Calculated properties

Within LAK, orthorhombic Fe7C3 (Pnma) is found to have a μ_spin(Fe) of 2.70 μ_B.
Within BEEF-vdW, CaO is found to have a bulk modulus K of 101 GPa. When it is measured, the bulk modulus is 114 GPa (298 K, crystalline).
cubic Laves phase HfV2 was studied in BEEF-vdW, where its μ_spin(V) equals 0.00 μ_B.
Within revPBE, ZnAl2O4 spinel is found to have a bulk modulus K of 179 GPa. Experiment gives it a bulk modulus of 211 GPa (polycrystal).
chalcopyrite CdSnP2 (I-42d) was studied in HSE06+D3, where its Debye temperature (Θ_D) equals 294 K. In experiments on it, the Debye temperature is 264 K (chalcopyrite).
szomolnokite (FeSO4·H2O) (C2/c) was studied in vdW-DF2, where its heat of formation equals -1.20 eV/atom. In the lab, it shows a formation enthalpy of -297.3 kcal/mol for FeSO4(H2O) (szomolnokite).
Within PBE+D3, IrSn2 (Fm-3m) is found to have a heat of formation of -0.28 eV/atom.
Eu2ZnGe2OS6 (P-42_1m) was studied in r²SCAN, where its heat of formation equals -1.42 eV/atom.
BaZnF4 (Cmc2_1) was studied in HSE06+D3, where its heat of formation equals -3.32 eV/atom.
antifluorite Na2Te (on the r2SCAN+rVV10 structure) was studied in r2SCANh, where its calculated band gap equals 3.18 eV.
Within vdW-DF3-opt2, Sm2Mn3Sb4S12 (C2/m) is found to have an average volume per atom of 21.3 Å³/atom. When Sm2Mn3Sb4S12 (C2/m) is measured, the volume is 22.05 Å³/atom (293 K, diffraction).
Within G0W0 from r2SCAN, plus r2SCAN's shift by spin-orbit coupling, chalcopyrite CdGeP2 (I-42d) (on the r2SCAN structure) is found to have a calculated band gap of 1.64 eV. In experiments on it, the band gap is 1.72 eV.
Within GGA-PBEsol, GdAlO3 perovskite (Pnma) is found to have an average volume per atom of 10.3 Å³/atom. Experimentally, it has a volume of 10.38 Å³/atom (295 K, diffraction).
cubic Laves phase LaAl2 (Fd-3m) was studied in B3LYP, where its lattice constant a equals 8.234 angstrom. In the lab, LaAl2 (Fd-3m) shows a = 8.13 Å (MgCu2 type).
Within r2SCAN+rVV10, orthorhombic V2C is found to have a heat of formation of -0.58 eV/atom. As measured, V2C (phase not stated) has a formation enthalpy of -35.4 kcal/mol (298 K).
Within optB88-vdW, 3C-SiC is found to have a lattice constant a of 4.381 angstrom. When it is measured, a = 4.348 Å (β (sphalerite), 298 K).